{"formula": "Ti5C4O", "sg": "R-3m", "xc": "r²SCAN", "mean atomic volume [A^3/atom]": 10.1}
{"formula": "CdCu₃Ti₈", "sg": "C2/m, monoclinic", "case": "under uniaxial strain of +2.4% in the [001] direction", "xc": "PET-OMAD-S (machine-learned potential)", "mean atomic volume [A^3/atom]": 15.6}
{"formula": "C₂SeSnTa₄", "sg": "P6̄m2, hexagonal", "xc": "r²SCAN", "mean atomic volume [A^3/atom]": 15.3}
{"formula": "AsSSbTe₂", "sg": "Cm, monoclinic", "xc": "GGA-PBEsol", "mean atomic volume [A^3/atom]": 26.5}
{"formula": "Co₃Nb₂NiSi₄", "sg": "P4̄m2, tetragonal", "xc": "LDA", "mean atomic volume [A^3/atom]": 12.2}
{"formula": "C₅H₄N₂O₂", "sg": "P2₁/m, monoclinic", "xc": "r2SCAN+D3(BJ)-ATM", "mean atomic volume [A^3/atom]": 9.6, "experimental value": "volume 10.17 Å³/atom (293 K, diffraction)"}
{"formula": "Bi₅InSr₂", "sg": "I4/mmm, tetragonal", "case": "relaxed from Fmmm", "xc": "BLYP", "mean atomic volume [A^3/atom]": 35.7}
{"formula": "Al₂Co₃Se₆", "sg": "R3, rhombohedral", "case": "magnetic configuration: parallel", "xc": "GGA-PBEsol", "mean atomic volume [A^3/atom]": 20.9}
{"formula": "monoclinic FeNbO4", "sg": "P2/c", "case": "+2% biaxial strain in the (001) plane", "xc": "GGA-PBEsol", "mean atomic volume [A^3/atom]": 11.0, "experimental value": "unstrained FeNbO4 (P2/c): volume 10.82 Å³/atom (diffraction)"}
{"formula": "C₄Mo₂SiTi", "sg": "P3m1, trigonal", "xc": "HSE", "mean atomic volume [A^3/atom]": 12.0}
{"formula": "CaMgTi4O10", "sg": "Amm2", "case": "+1% uniaxial strain along [001]", "xc": "r²SCAN", "mean atomic volume [A^3/atom]": 14.0}
{"formula": "ZrTiTa12W2", "sg": "Fm-3", "xc": "r²SCAN", "mean atomic volume [A^3/atom]": 18.3}
{"formula": "BeMgSe₄Zn₂", "sg": "I4̄2m, tetragonal", "xc": "N12-SX", "mean atomic volume [A^3/atom]": 22.1}
{"formula": "Co₆SbSi", "sg": "P4/mmm, tetragonal", "case": "under uniaxial strain of -2.25% in the [001] direction", "xc": "SevenNet-l3i5 (machine-learned potential)", "mean atomic volume [A^3/atom]": 11.9}
{"formula": "O₁₀Sr₄Zr₃", "sg": "I4/mmm, tetragonal", "case": "under uniaxial strain of +1% in the [110] direction", "xc": "rigid-ion Morse (force field)", "mean atomic volume [A^3/atom]": 15.0}
{"formula": "AgC₂K", "sg": "P4₂/mmc, tetragonal", "xc": "HSE", "remark": "doubtful: two programs disagree under PBEsol", "mean atomic volume [A^3/atom]": 26.2}